Computed values

| crystal | space group | system | experiment | theory | unit-cell edge length a [Å] | cell parameter along the c axis [Å] | density [g/cm^3] | nearest-neighbor distance averaged over all atoms [Å] | minimum first-shell distance around As [Å] | distance from arsenic to the furthest atom in its first coordination sphere [Å] |
|---|---|---|---|---|---|---|---|---|---|---|
| NbAs | I41md | +2.4% uniaxial strain along [001] | unstrained NbAs (I41md): a = 3.45, c = 11.671 Å (single crystal, 295 K, single-crystal X-ray diffraction); unstrained NbAs (tetragonal, I41md): density 7.93 g/cm³ | DFT-PBEsol | 3.416 | 11.87 | 8.049 | 2.610 | 2.610 | 2.615 |